When AgReO4 (I41/a) is measured, the density is 7.05 g/cm³ (298 K). At the r²SCAN+rVV10 level, AgReO4 in Pnma shows a density ρ of 6.82 g/cm^3, a signed distance to the hull of all other phases (positive above) of 33 meV/atom and an atomisation energy per atom of 5.15 eV/atom.

At the HSE06+D3 level, monoclinic LiPS2 in #15 shows a formation energy of -0.77 eV/atom.

As measured, AgI (iodyrite, P63mc) has a density of 5.7 g/cm³ (calculated from X-ray cell). At the r²SCAN+D4 level, hexagonal silver iodide in #194 shows a density ρ of 6.19 g/cm^3 and a signed distance to the hull of all other phases (positive above) of 60 meV/atom.

In the lab, Fe2CrSi (Fm-3m) shows a saturation moment per atom of 0.525 μB (polycrystal, 5 K, SQUID magnetometry). According to GGA-PBE, Heusler Fe2CrSi has a maximum atomic magnetic moment μ_max of 1.73 μ_B, a net magnetization of 0.00 T, an absolute DOS spin polarization at EF of 0.0 % and a FM stabilisation energy against the most favourable competing order of -24 meV per magnetic atom.

According to r²SCAN, monoclinic CuPt2S4 in #10 has a formation energy of -0.44 eV/atom.

At the r²SCAN level, monoclinic Ca2TiSnO6 in #14 shows a calculated band-gap energy of 2.89 eV.

According to r²SCAN, 3R-LaCuO2 has a density ρ of 5.38 g/cm^3, a signed distance to the hull of all other phases (positive above) of 19 meV/atom and an atomisation energy per atom of 5.87 eV/atom.

According to r²SCAN+rVV10, averaged at 300 K, CrTeCl in I41md has an avg. mh* of 1.34 m0.

According to PBEsol, with polar phonons by Feynman's polaron, rhombohedral Ba2YBiO6 in #148 has a mp* (large electron polaron) of 0.808 m0.

At the r²SCAN+rVV10 level, trigonal BaMg2P2 in #164 shows a formation energy of -1.13 eV/atom.

According to r²SCAN+rVV10, tetragonal Ba2S3 in #109 has a cell volume per atom of 28.5 Å3/atom.

According to r²SCAN+rVV10, ThOs(CN)6 in P312 has a density ρ of 3.65 g/cm^3 and an atomisation energy per atom of 6.61 eV/atom.